DFT results

| Formula | Space group | System | Method | Remark | Result | observed |
|---|---|---|---|---|---|---|
| CdAsP | I2₁2₁2₁, no. 24 | - | PET-OMat-S+D3(BJ) (machine-learned potential) | - | incompressibility 42 GPa | - |
| Co₂FeAl | P4/mmm, no. 123 | Ge incorporated on the Al sublattice, 12.5% Ge doping | GGA-PBE | - | unit-cell edge length a 2.869 Å; c-axis lattice parameter 5.665 Å; average nearest-neighbor distance at the 8-coordinate dopant site 2.486 Å; change in cell volume per atom 0.216 % | - |
| γ-LiAlO₂ | - | Sn incorporated on the Al sublattice, substitution level 1/8 | DFT-LDA | - | total spin moment m_s of the cell 0.926 Bohr magnetons; highest spin moment of any atom 0.169 Bohr magnetons | - |
| rock-salt NbC | Fm-3m | - | GGA-PBE | - | density of electronic states g(E) within roughly 0.4 eV on either side of the Fermi level 0.380 states/eV per atom | - |
| FeCuIr₄Se₈ | F4̄3m, no. 216 | neutral Fe-on-Ir antisite, 28 atoms per supercell, pure elements as reference | r²SCAN | not the ground state; doubtful: it includes the strain energy of another functional's geometry | energy of formation 0.5 eV | - |
| MnP-type PdSi | Pnma | - | GGA-PBE | - | unit-cell edge length a 5.620 Å; b-axis lattice constant 3.466 Å; c-axis lattice parameter 6.193 Å; mass density 7.406 g/cc; mean NN distance 2.460 Å; shortest nearest-neighbor distance 2.460 Å | a = 5.599, b = 3.381, c = 6.133 Å (diffraction, on the paper's own axes), density = 7.62 g/cm³ (MnP type, X-ray density) |
| In₃Ga₂AlN₆ | P3m1, no. 156 | - | GGA-PBE | - | unit-cell edge length a 3.375 Å; c-axis lattice parameter 16.60 Å | - |
| W₂MoGeSi₅ | Cm, no. 8 | (010) face, film thickness 9.1 Å | GGA-PBEsol | - | mean NN distance 2.533 Å; z_max − z_min of the slab's atomic positions 7.327 Å; shortest nearest-neighbor distance 2.482 Å | - |